Fe$_8$Co$_3$Pt$_2$Ni$_3$ (Amm2), -0.8% (100) biaxial strain | DFT-PBEsol | volume 11.4 Å³/atom
C$_4$Cl$_3$CoO$_4$Pb (R3) | r2SCAN+D3(BJ) | density 3.074 g/cm³ | mean distance to the nearest neighbour 1.588 Å | lattice constant a 9.917 Å | lattice constant c 9.219 Å | mean distance from the Pb site to its 4 nearest neighbours 2.482 Å
AgNaIn$_2$Te$_4$ (Fmm2) | DFT-PBEsol | volume 34.9 Å³/atom
Mn$_5$ZnGa$_4$ (P4/mmm) | DFT-r2SCAN (remark: doubtful: it includes the strain energy of another functional's geometry) | formation energy -0.16 eV/atom
YZnIn (P$\bar{6}$2m) | DFT-r2SCAN | density 6.583 g/cm³ | mean distance to the nearest neighbour 2.903 Å | lattice constant a 7.196 Å | lattice constant c 4.541 Å | shortest distance from In to another atom 2.790 Å
Ca4BiTe2Br (Cmme) | PET-OMat-S+D3(BJ) (machine-learned potential) | bulk modulus 38 GPa
Co3Pt3Cu (Cm), +2.25% shear strain between [001] and [010] | DFT-PBEsol | mean distance to the nearest neighbour 2.539 Å | shortest distance from Cu to its first shell of neighbours 2.523 Å | longest distance from Cu to its first shell of neighbours 2.724 Å
PdNiAu$_6$ (I4/mmm) | WC | calculated band gap 0.00 eV
Ir$_2$NiSn (P4/mmm) | DFT-r2SCAN | volume 14.6 Å³/atom
GaInP2 (P3m1) | DFT-PBEsol | density 4.508 g/cm³ | mean distance to the nearest neighbour 2.419 Å | lattice constant a 3.986 Å | lattice constant c 13.19 Å | mean distance from the In site to its 4 nearest neighbours 2.504 Å
GeBr$_4$ (I$\bar{4}$2m) | r2SCAN+D3(BJ)-ATM | hole mass (harmonic mean over directions) 1.701 m_e
VCu$_2$Ge (I4/mmm), +1% uniaxial deformation along [110] | DFT-r2SCAN | density of states within about 0.2 eV of the Fermi level 0.810 states/eV per atom | mean Fermi velocity 3.563 10⁵ m/s | energy relative to the unstrained cell 0.907 meV/atom | uniaxial stress, positive in tension 2.400 GPa
CrCu$_5$As (P4/mmm) | PET-OMat-S (machine-learned potential) (remark: not the ground state; doubtful: it relaxed to a cell whose proportions differ from the given one's by over 8%; without LO-TO splitting) | highest zone-center phonon 238 cm-1
TaPd (P4/nmm), -1% uniaxial deformation along [100] | PET-OMat-S (machine-learned potential) | volume 16.7 Å³/atom
ordered MoPtS$_{2.5}$Te$_{1.5}$ (P3m1) | mBEEF | density of states within about 0.4 eV of the Fermi level 0.424 states/eV per atom
Fe2PtAl3 (P4/mmm), -2% uniaxial strain along [100] | r2SCAN+rVV10 | magnetic moment 0.10 μB/atom
γ-GaSe (R3m), +0.8% uniaxial strain along [1-100] | r2SCAN+D3(BJ) | volume 24.6 Å³/atom [lab value: unstrained GaSe (P63/mmc): volume = 24.13 Å³/atom (diffraction)]
MgScPt$_2$Ga$_2$ (P$\bar{3}$m1) | PET-MAD-S 1.6 (machine-learned potential) | lowest optical phonon at the zone centre (negative if imaginary) 28.27 cm⁻¹
YbCl$_2$ (Pnnm) | DFT-r2SCAN | bulk modulus 29 GPa
CdPb4S5 (I4/mmm) | vdW-DF3-opt1 | hole mass (harmonic mean over directions) 0.233 m_e
Y$_5$LiIn$_4$ (P4/mmm) | PET-OMat-S (machine-learned potential) | elastic constant C44 41.54 GPa | Poisson's ratio (Hill average) 0.317 | longitudinal speed of sound in a polycrystal 3.690 km/s | transverse speed of sound in a polycrystal 1.911 km/s | elastic Debye temperature 214.1 K
CaK$_2$I$_4$ (C2/m), with the lattice vectors of CaTl$_2$I$_4$ | HSEsol | calculated smallest direct gap 4.554 eV
Co$_3$Ni$_5$Al$_4$ (P3m1) | DFT-r2SCAN | volume 11.4 Å³/atom
Ca4Ir4Ga2SiGe (I4mm) | DFT-PBEsol | volume 20.1 Å³/atom